Computed values

formula & space group & case & method & computed smallest direct gap [eV] & experimental value \\
\hline
Be$_{2}$Cd$_{3}$STe$_{4}$ & Imm2 & - & r²SCAN+SOC & 1.362 & - \\
wurtzite gallium(III) nitride & P6$_{3}$mc & +4.5% [1$\bar{1}$00]/[11$\bar{2}$0] shear strain & LDA & 2.042 & unstrained GaN (wurtzite, P63mc): band gap = 3.4 eV (at Γ) \\
Mg$_{2}$ZnO$_{3}$ & P$\bar{6}$m2 & (0001)-plane biaxial strain: +1% & GW (G₀W₀@r²SCAN) & 4.617 & - \\
hexagonal boron nitride & - & input structure in space group P63/mmc & QSGW & 7.371 & BN (hexagonal (layered), P63/mmc): smallest direct gap = 6.42 eV (film, 300 K, photocurrent excitation spectroscopy) \\
CdInAsS & R3m & - & sX-LDA & 0.640 & - \\
Cs2AgBr & R3m & on the lattice of Cs2AgCl & B3PW91 & 2.849 & - \\
Hg3In3As2PSe3 & Cm & - & HISS+SOC & 0.601 & - \\
calcium acetylide & P4$_{2}$/mnm & - & LDA & 2.184 & - \\
Bi3ScSe3Te3 & R3m & - & HSE06+D3(BJ) & 1.215 & - \\
GaHI & Immm & - & GW (G₀W₀@r²SCAN) & 3.230 & - \\
RbMgAgTe$_{2}$ & I$\bar{4}$m2 & in the CsMgAgTe$_{2}$ lattice & HSE06 & 2.208 & - \\
Rb$_{2}$SeF$_{6}$ & Fm$\bar{3}$m & - & HSE06 & 5.798 & - \\